Simulation summary

formula & space group & system & functional & remark & result & expt. \\
\hline
MnSb$_4$(110) slab & C2/m, monoclinic & 11.8 Å slab & DFT-PBE & - & net magnetic moment μ 0.61 Bohr magnetons per atom & - \\
In$_2$Ga$_2$As$_3$Sb & Pm, monoclinic & - & DFT-PBE & - & lattice constant a 7.037 Å; b lattice parameter 4.267 Å; lattice constant c 7.503 Å & - \\
Cd3 S1 Se1 Te1 & P3m1, No. 156 & I atom occupying a S lattice site ($\mathrm{I_{S}}$) (site 1 of 2), 16.7% I-doped & DFT-PBE & - & lattice constant a 4.487 Å; lattice constant c 21.72 Å; average distance from the dopant site to its 4 nearest neighbors 3.112 Å; change in cell volume per atom 3.195 % & - \\
ilmenite-type ZnTiO$_3$(0001) slab & - & 9.2 Å slab & MACE-MPA-0 (machine-learned potential) & - & γ$_{surf}$ 0.63 J m⁻² & - \\
Zr$_4$WC$_5$ & R-3m, rhombohedral & point defect V$_{Zr}^{0}$ (site 2 of 2), supercell of 30 atoms & DFT-PBEsol & - & average nearest-neighbor outward relaxation at the defect site 0.117 Å; maximum host-atom displacement 0.121 Å & - \\
rock-salt LaAs(001) slab & Fm-3m, cubic & 9.3 Å slab & PBE+SOC & - & conduction band minimum below the vacuum level 3.57 eV & - \\
HfZrAs$_2$ & P-6m2, hexagonal & point defect Sn$_{As}$ (next to 6 Zr), 1/16 substitution & DFT-PBE & - & density of states within about 0.4 eV of the Fermi energy 0.346 states/eV per atom & - \\
ilmenite-type LiNbO3 & R-3 & - & PW91 & - & cell volume per atom 11.5 Å3/atom & volume = 11.26 Å³/atom (diffraction) \\
CoAl$_5$ & - & (001) surface slab, thickness ≈ 13 Å, indexed as {111} in the underlying cubic cell, In substituted for the outermost Al & DFT-PBEsol & - & calculated band gap 0.00 eV & - \\
MgCdSe2 & I-42d & (110) surface, 10.6 Å film & PBE0@PBE & - & conduction band minimum below the vacuum level 3.45 eV & - \\
WMoS$_2$Se$_2$ & P1, triclinic & point defect V$_{Se}^{0}$ (site 2 of 4), supercell size: 24 atoms, reference: pure elements & DFT (LDA) & doubtful: it includes the strain energy of another functional's geometry & defect formation energy 3.17 eV & - \\
CaHgGeSb$_2$ & P-6m2, hexagonal & point defect Sc$_{Ca}$, 1/6 substitution & PET-MAD-S 1.6 (machine-learned potential) & - & substitution energy 0.36 eV & - \\
Nb$_2$CN(11-20) slab & P3m1, trigonal & 4.9 Å slab & DFT-PBEsol & - & mean nearest-neighbour distance 1.994 Å; distance between the top and bottom atomic planes of the slab 3.468 Å; min. internuclear distance 1.979 Å & - \\
Bi$_2$Sb$_2$SeTe$_5$ & - & point defect Te$_{Sb}^{0}$ (next to 6 Te) in a sheet, supercell of 20 atoms & DFT-HSE06 & doubtful & work function 4.93 eV & - \\
CuPt-ordered InGaSb$_2$ & - & point defect V$_{Sb}^{0}$ (next to 1 Ga and 3 In), supercell of 28 atoms & DFT-PBEsol & - & average nearest-neighbor outward relaxation at the defect site -0.372 Å; maximum host-atom displacement 0.678 Å & - \\
Rb$_2$H$_4$ZnCdO$_2$I$_6$ & P1, triclinic & - & DFT (LDA) & doubtful: it includes the strain energy of another functional's geometry & excess enthalpy over a mechanical mixture of Cc RbH$_2$CdOI$_3$ and Cc RbH$_2$ZnOI$_3$ -1.230 meV/atom & - \\
Mg$_2$ZnO$_3$(010) slab & Immm, orthorhombic & 8.5 Å slab & HSE06@PBE & - & calculated min. direct gap 4.222 eV & - \\
Hg5Se4Te & I-4m2 & (100) surface, 6.6 Å film & DFT-PBEsol & - & conduction band minimum below the vacuum level 4.57 eV & - \\
CaN$_2$(100) slab & I4/mmm, tetragonal & 10.6 Å slab & r²SCAN+D4 & doubtful: it includes the strain energy of another functional's geometry & γ$_{surf}$ 0.81 J m⁻² & - \\
MgCdI4 & - & sheet & HSE06@PBE & - & VBM depth below vacuum 6.83 eV & - \\
Sr$_2$InPO$_6$(110) slab & Fm-3m, cubic & 5.4 Å slab & DFT-PBEsol & - & γ$_{surf}$ 0.86 J m⁻² & - \\
ZrNbN$_2$ & P-6m2, hexagonal & point defect C$_{N}$, 1/18 substitution & DFT-r2SCAN & - & density of states within about 0.4 eV of the Fermi energy 0.381 states/eV per atom & - \\
CaLaAlO$_4$(100) slab & I4mm, tetragonal & 9.3 Å slab & MACE-MPA-0 (machine-learned potential) & - & γ$_{surf}$ 1.28 J m⁻² & - \\
TiO2 & Pnma & (010) surface, 7.5 Å film & DFT-PBEsol & - & VBM depth below vacuum 7.74 eV & TiO2 (phase not stated): ionisation energy = 7.3 eV \\
MgAl$_4$HfN$_6$ & Cm, monoclinic & - & DFT-PBEsol & - & lattice constant a 5.625 Å; b lattice parameter 9.765 Å; lattice constant c 5.010 Å; ρ 4.764 g/cm³; mean nearest-neighbour distance 1.913 Å; mean Mg–neighbor distance (4 nearest neighbors) 2.111 Å & - \\
GaAl3P2Sb2 & P-4m2 & neutral P-on-Al antisite (next to 2 P and 2 Sb), 32-atom cell, from the pure elements & PET-OMAD-S (machine-learned potential) & - & defect formation energy 1.87 eV & - \\
RuIr(100) slab & C2/m, monoclinic & 17.5 Å slab & DFT (LDA) & - & work function 5.60 eV & - \\
Pt$_2$Se$_3$Te & - & 2D sheet & DFT-PBEsol & doubtful & VBM depth below vacuum 5.46 eV & - \\
Hg$_3$ZnSe$_2$Te$_2$(010) slab & Cm, monoclinic & 6.6 Å slab & DFT-PBEsol & - & γ$_{surf}$ 0.22 J m⁻² & - \\
CeMg2Si2-type BaPd$_2$As$_2$ & - & point defect H$_{i}^{0}$, supercell of 30 atoms & DFT-r2SCAN & - & density of states within about 0.4 eV of the Fermi energy 0.302 states/eV per atom & - \\
SrZrBi2 & R-3m & (11-20) surface, 4.3 Å film & DFT-PBEsol & - & VBM depth below vacuum 4.18 eV & - \\
SrAg$_2$Si$_2$ & I4/mmm, tetragonal & point defect Si$_{i}^{0}$, supercell of 25 atoms & DFT-PBE & - & density of states within about 0.4 eV of the Fermi energy 0.253 states/eV per atom & - \\